Experiment gives unstrained MgNb2O6 (Pbcn) an optical gap of 4.2 eV (single crystal, 15 K, optical absorption edge).
Q: What does HSE give for MgNb2O6 (P-31m) (on the lattice of MgV2O6)?
A: The calculated smallest direct gap is 4.818 eV.

When Rb2SnCl6 (Fm-3m) is measured, the optical gap is 4.42 eV (powder, diffuse reflectance).
Task: estimate the r²SCAN result for vacancy-ordered double perovskite rubidium hexachlorostannate (Fm-3m).
Answer: calculated smallest direct gap 3.057 eV

Task: estimate the HSE result for rhombohedral Ge4OF6 (R3).
Answer: calculated smallest direct gap 5.264 eV

Q: What does PBEsol0 give for trigonal SnZnSe2 (P3m1)?
A: The calculated smallest direct gap is 1.559 eV.

Q: What does HSE06+D3(BJ) give for triclinic C9H9ClN2O2 (P-1) (biaxially strained by +2.4% in the (001) plane, cell otherwise fixed) (remark: doubtful: the cell isn't fully relaxed)?
A: The calculated smallest direct gap is 3.603 eV, the hole mass (harmonic mean over directions) is 3.071 m_e, the energy relative to the unstrained cell is 0.745 meV/atom and the mean in-plane stress, positive in tension is 0.356 GPa.

Task: estimate the evGW0@r²SCAN result for monoclinic AgCNS.
Answer: calculated smallest direct gap 4.218 eV

Q: What does HSE give for hexagonal K6AsBi (P-6m2) (-1% (10-10) biaxial strain)?
A: The calculated smallest direct gap is 0.570 eV, the energy relative to the unstrained cell is 0.740 meV/atom and the mean in-plane stress, positive in tension is -0.257 GPa.

Task: estimate the GW (G₀W₀@r²SCAN) result for cyclododecasulfur (sulfur).
Answer: calculated smallest direct gap 3.872 eV